Computed values

ScPb2TaS6 (No. 225) was studied in PET-OMAD-S (machine-learned potential), where its cell volume per atom equals 22.6 A^3/atom.
NbP (niobium phosphide) (No. 109) was studied in PBE+D3(BJ)-ATM, where its cell volume per atom equals 15.6 A^3/atom.
Within PBE+U, lithiated spinel lithium cobalt oxide is found to have a cell volume per atom of 8.1 A^3/atom. In experiments on LiCoO2 (R-3m), the volume is 8.06 Å³/atom (diffraction).
Na3Ag2 (No. 123) (at 2 GPa) was studied in DFT-LDA, where its cell volume per atom equals 20.4 A^3/atom.
BiYO2Te (No. 107) was studied in DFT (PBE), where its cell volume per atom equals 20.3 A^3/atom.
Pd2Ag (Cmcm) (at 8 GPa) was studied in DFT (PBE), where its cell volume per atom equals 15.3 A^3/atom.
MoC2 (No. 180) was studied in DFT (r2SCAN), where its cell volume per atom equals 8.8 A^3/atom.
B2 cesium bromide was studied in DFT-LDA, where its cell volume per atom equals 35.6 A^3/atom.
Within DFT (r2SCAN), ordered PtCoSi0.5Ge1.5 (No. 6) is found to have a cell volume per atom of 14.3 A^3/atom.
Within GFN1-xTB (tight binding), ordered WS1.5Se0.5 (No. 156) (+1.2% biaxial strain in the (0001) plane) is found to have a cell volume per atom of 17.8 A^3/atom.
Nb5O12 (No. 5) (-0.8% biaxial strain in the (100) plane) was studied in MACE-MPA-0 (machine-learned potential) (remark: doubtful: it relaxed to a cell whose proportions differ from the given one's by over 8%), where its cell volume per atom equals 16.7 A^3/atom.
RhRuZn2 (No. 225) was studied in DFT (PBE), where its cell volume per atom equals 13.8 A^3/atom.
BaPbHf2O6 (Pmm2) was studied in MACE-MPA-0+D3(BJ) (machine-learned potential), where its cell volume per atom equals 14.5 A^3/atom.
Within MEAM (force field), MnFe2 (No. 67) is found to have a cell volume per atom of 11.9 A^3/atom.
Within DFT (PBE), Ni3Sn4 (No. 12) (+0.8% biaxial strain in the (010) plane) is found to have a cell volume per atom of 18.9 A^3/atom. Experimentally, unstrained Ni3Sn4 (C2/m) has a volume of 17.86 Å³/atom (diffraction).
Cu3NbSe3S (No. 160) was studied in PET-OMat-S (machine-learned potential), where its cell volume per atom equals 22.5 A^3/atom.